Computed values

With PBE, we obtain for hexagonal perovskite RbNiCl3 (+1% uniaxial strain along [0001]) a cell volume per atom of 26 A^3/atom. Experimentally, unstrained RbNiCl3 (P63/mmc) has a volume of 24.74 Å³/atom (diffraction).
Calculations on the La-Pd compound La7Pd3 (P63mc, no. 186) with r2SCAN yield a DOS near EF (about ±0.4 eV) of 1.107 states/eV per atom.
Calculations on RuIr2NbO8 (Cmm2) with PET-OMat-S (machine-learned potential) yield a cell volume per atom of 11 A^3/atom.
With PBEsol, we obtain for Li2HgGeO4 (C2221, no. 20) (+3% uniaxial strain along [010]) an elastic strain energy of 2.732 meV per atom and a tension-positive uniaxial stress of 2.420 GPa.